Formula	Symmetry	System	experiment	Theory	Remark	Result
Hf<sub>2</sub>CdMgO<sub>6</sub>	R3	+1.12% shear strain between [0001] and [11-20]	-	PBEsol	-	mean distance to the closest neighbouring atom 2.052 angstrom; minimum distance from Hf to its nearest neighbors 2.025 angstrom; longest Hf bond length in the first coordination shell 2.149 angstrom
MoZnSr<sub>2</sub>O<sub>6</sub>	Fm-3m	-2% biaxial strain in the (110) plane	-	PBE	doubtful	orientationally averaged effective hole mass (harmonic average) 0.705 m_e
Sn<sub>2</sub>Li<sub>2</sub>C<sub>3</sub>	R3m	-	-	PET-OMat-S (machine-learned potential)	-	volume per atom 14.4 Å^3/atom
AlScIn<sub>2</sub>O<sub>6</sub>	P4/mmm	on the lattice of La2ScAlO6	-	PBE	-	calculated energy band gap 0.00 eV
TiHfPb<sub>2</sub>O<sub>6</sub>	P4/mmm	-	-	PBE	doubtful	electron effective mass m* 0.76 m_e
cubic perovskite lead hafnate	-	-	PbHfO3 (Pbam): volume = 13.97 Å³/atom (diffraction)	PET-OMat-S (machine-learned potential)	-	volume per atom 14.3 Å^3/atom
AlBP<sub>2</sub>	P-4m2	-	-	PET-OMat-S (machine-learned potential)	-	lowest Γ-point phonon frequency excluding acoustic modes (imaginary reported as negative) 202.8 1/cm
Bi2Sb4Se6Te3	-	sheet	-	RPBE	-	enthalpy of formation -0.24 eV/atom
CrTiSr<sub>2</sub>O<sub>6</sub>	P4/mmm	-	-	MACE-MPA-0 (machine-learned potential)	-	volume per atom 12.1 Å^3/atom
ScAuSe<sub>2</sub>	P3m1	-	-	PBEsol	-	volume per atom 24.6 Å^3/atom
GaAgPtZn	F-43m	-	-	MACE-MPA-0 (machine-learned potential)	without LO-TO splitting	maximum zone-center phonon frequency (no LO-TO splitting) 155 1/cm
TiCuRbN<sub>2</sub>	P-4m2	-	-	PBE	-	electron effective mass m* 0.42 m_e